Calculated properties

crystal  space group  case  experiment  theory  remark  volume per atom [A^3/atom]
Mo2SSe3  P-3m1  -  -  PBE+D3(BJ)  -  19.1
praseodymium cobalt boride PrCo4B4  P42/n  -  -  PBE  -  10.6
aluminum yttrium oxide AlYO3  P3m1  -  AlYO3 (P63/mmc): volume = 12.34 Å³/atom (diffraction)  PBE  -  12.6
Ga5P4As  I-4  -  -  PBEsol  -  20.6
scandium aluminate (ScAlO3)  R32  -  ScAlO3 (Pnma): volume = 9.30 Å³/atom (diffraction)  LDA  -  9.8
CO2  P3121  -  CO2 (Pa-3): volume = 14.82 Å³/atom (150 K, diffraction)  PBE  -  7.3
intermetallic YCu4Al8  I4/mmm  (100) biaxial strain, ε = +1%  -  SevenNet-l3i5 (machine-learned potential)  -  15.5
mercury(I) oxide (Hg2O)  Pn-3m  -  -  r²SCAN  -  23.1
intermetallic ZrTiIr4  F-43m  at a pressure of 15 GPa  -  PET-OMAD-S (machine-learned potential)  -  15.3
cobalt germanide Co3Ge2  P-6m2  -  -  LDA  doubtful  12.2
ferric titanate (Fe2TiO5)  Cmc21  +1.5% uniaxial deformation along [100]  unstrained Fe2TiO5 (C2/c): volume = 10.43 Å³/atom (diffraction)  PET-OMat-S (machine-learned potential)  -  11.8
BaAg2Pb  R-3m  -3% uniaxial strain along [0001]  -  PBEsol  -  28.2
Cd2PCl  P3m1  -  -  r²SCAN  doubtful  28.0
Ge2Bi4Se3Te5  R3m  -  -  optB88-vdW  -  31.0
titanium tin oxide TiSnO4  R-3m  -  -  PBEsol  -  10.1
CdPbSTe  R3m  -  -  PBE  -  36.3